Simulation summary

Formula; Symmetry; System; Method; Remark; Result; measured
copper chromium diselenide (CuCrSe2); No. 160; (11-20) surface plane, 3.7 Å thick film; r2SCAN; -; work function Φ 5.05 eV; -
β-cobalt; -; (001) surface plane, 19.0 Å thick film; PBEsol; -; E_surf 3.00 J m-2; Co (Fm-3m): mean surface energy = 2.282 J/m² (high temperature, near melting point)
Ti2GeSi3; No. 3; As on the Ge site (As_Ge) (site 1 of 2), 1 of 6 replaced; MACE-MPA-0 (machine-learned potential); -; ΔE_sub -0.14 eV; -
LaYAl2O6; No. 155; neutral Al-on-La antisite defect (Al_La), supercell of 40 atoms; AM05; -; "calculated widest gap in the density of states around EF 4.257 eV; calculated highest occupied to lowest unoccupied eigenvalue gap 4.257 eV"; -
HfPtSe3Te; No. 6; -; r²SCAN+D3(BJ); -; "unit-cell edge length a 6.142 Å; lattice parameter b 3.773 Å; length of lattice vector c 6.252 Å; D_calc 8.460 g/cm^3; average distance from each atom to its closest neighbor 2.571 Å; conventional-cell β 90.55 degrees"; -
ZrSnS2Se2; No. 10; -; rev-vdW-DF2; -; density of states within about 0.2 eV of the Fermi energy 0.238 states/eV per atom; -
ScInN2; No. 25; neutral Sc vacancy (V_Sc) (site 1 of 3), supercell of 24 atoms; PBE; doubtful: the moment doesn't fit the electron count, so bands are partly filled on this k-mesh; "calculated widest gap in the density of states around EF 1.286 eV; calculated highest occupied to lowest unoccupied eigenvalue gap 0.000 eV"; -
LaCN2Cl; No. 11; -; PBEsol; -; shortest interatomic contact 1.219 Å; -
NaLiTaNbS6; No. 146; -; PBEsol; -; "D_calc 3.993 g/cm^3; average distance from each atom to its closest neighbor 2.405 Å; unit-cell edge length a 6.295 Å; length of lattice vector c 18.04 Å; average nearest-neighbor distance around Li (CN = 6) 2.623 Å; average nearest-neighbor distance around Na (CN = 6) 2.813 Å"; -
CsNa2BO3; No. 59; -; PBE; -; static dielectric constant 8.2; -
WMoTe4; No. 59; sheet, 1-layer slab; HSE06@PBE; -; VBM depth below vacuum 4.86 eV; -
YAl2Ge2; P-3m1; Si substituting for Ge, 1 in 12; r2SCAN; -; ΔE_sub 0.16 eV; -
hafnium titanate (HfTiO4); No. 26; Ta on the Hf site (Ta_Hf), 1 of 4 replaced; AM05; doubtful: the moment doesn't fit the electron count, so bands are partly filled on this k-mesh; "total spin moment per cell 0.778 μ_B; maximum site-projected spin moment 0.139 μ_B"; -
Ga4PAs3; Pmm2; neutral Ga interstitial, 32-atom cell, from the pure elements; PET-OMat-S (machine-learned potential); -; defect formation enthalpy ΔHf 2.42 eV; -
2H-MoTe2; P63/mmc; sheet, 1 layer; LDA (VWN); -; directional harmonic mean hole mass ⟨1/mh*⟩⁻¹ 0.667 m₀; -
β-Si3N4; P63/m; O substituting for N (site 2 of 2), 1 in 16; LDA; doubtful: it includes the strain energy of another functional's geometry; ΔE_sub 1.45 eV; -
Na3BSeS2; C2/c; -; r2SCAN; -; "average distance between each S atom and its closest neighbour 1.820 Å; average distance between each Se atom and its closest neighbour 2.024 Å"; -
tetragonal stannous oxide; -; -; PBE+D3(BJ); -; volume per atom 17.3 Å³ per atom; volume = 18.13 Å³/atom (296 K, diffraction)
BaPd2SbBi; No. 25; -; PBE; -; density of states within about 0.4 eV of the Fermi energy 0.531 states/eV per atom; -
manganese phosphide (MnP); No. 62; (100) surface plane, 5.2 Å thick film; LDA; doubtful; E_surf 3.08 J m-2; -
SnGeSb4Te2Se6; -; sheet; PBEsol; -; VBM depth below vacuum 5.20 eV; -
Si2CGe; R3m; Sb substituting for Si (3-fold site), 7.14% Sb; PBEsol; -; density of states within about 0.4 eV of the Fermi energy 0.156 states/eV per atom; -
In2AsSb; R3m; (11-20) surface, 8.9 Å film; PBEsol; -; calculated band-gap energy 0.77 eV; InAs0.50Sb0.50 (alloy, zinc blende, F-43m): band gap = 0.11 eV (film, 5 K, magneto-infrared transmission)
YPt5; No. 191; Sc on the Y site (Sc_Y), 1 of 6 replaced; PBEsol; -; ΔE_sub 1.14 eV; -
zirconium titanate (ZrTiO4); No. 4; (001) surface plane, 5.1 Å thick film; vdW-DF-cx; doubtful: it includes the strain energy of another functional's geometry; E_surf 2.57 J m-2; -
cubic barium yttrium tantalate; -; -; PBEsol; -; calculated band-gap energy 3.43 eV; band gap = 4.6 eV (powder, diffuse reflectance)
TiTaSi4; F222; -; PBEsol; -; volume per atom 14.0 Å³ per atom; -
Cd2HgSSe2; Imm2; -; Stillinger-Weber (force field); -; bulk modulus K 57 GPa; -
hafnium dioxide (HfO2); -; (010) film, around 8 Å in thickness; HSE06@PBE; -; calculated band-gap energy 3.35 eV; -
Zr4Co4BiSb3; No. 215; neutral Zr-on-Co antisite defect (Zr_Co), 24-atom host supercell, chemical potentials taken from the elemental phases; rSCAN; doubtful: it includes the strain energy of another functional's geometry; defect formation enthalpy ΔHf 5.20 eV; -
beta-AlNi; -; (110) surface plane, 4.1 Å thick film; PBE; -; work function Φ 4.75 eV; work function = 4.81 eV (CsCl structure (B2), (110) face, photoemission low-energy cutoff)
Fe2SeS; -; sheet; PBEsol; -; "average distance from each atom to its closest neighbor 2.175 Å; vertical distance between the top and bottom atoms 2.786 Å; unit-cell edge length a 5.065 Å; lattice parameter b 5.069 Å; average nearest-neighbor distance around S (CN = 4) 2.140 Å; average nearest-neighbor distance around Se (CN = 4) 2.281 Å"; -